RuCo₂GeSi₂ (space group Amm2) | DFT-PBEsol | lattice parameter a 2.857 Å | b lattice parameter 4.039 Å | lattice parameter c 12.12 Å | mass density 8.254 g/cm³ | mean nearest-neighbour (NN) spacing 2.438 Å | shortest Si nearest-neighbour distance 2.407 Å
InB₃As₄ (space group Cm) | MS1 | formation energy per atom 0.30 eV atom⁻¹
lithium aluminum selenide (LiAlSe₂) (space group I4̄2d) | DFT-r2SCAN | harmonic average of the effective mass of holes over crystal directions 0.600 m0
uranium diarsenide (UAs₂) (space group P4/nmm) | MACE-MPA-0 (machine-learned potential) | bulk elastic modulus 98 GPa; vs expt.: bulk modulus = 101 GPa (tetragonal anti-Cu2Sb type, powder, energy-dispersive X-ray diffraction under pressure)
Ti₆CuRhPt₄ (space group Cmmm) | DFT-PBEsol (remark: doubtful: it relaxed to a cell whose proportions differ from the given one's by over 8%) | N(E) within ~0.4 eV of E_F 1.027 states/eV per atom | relative energy E_rel (reference: I4/mmm ordering) -0.019 meV per atom
LaCo₂B₂ (space group I4/mmm), +3% [001] uniaxial strain | PET-MAD-S 1.6 (machine-learned potential) | cell volume per atom 13.3 Å³ per atom
Ta₅Nb₃Mn₄In₄ (space group I4mm) | vdW-DF2 | power reflection coefficient at 589 nm 60.84 % | n at 589 nm 4.182 | extinction coefficient at 589 nm 3.983 | n at 193 nm 0.726 | extinction coefficient at 193 nm 2.553
GeAsSe (space group Pnna), +4.5% [100] uniaxial strain | HSE06+D3(BJ) | computed E_gap 2.10 eV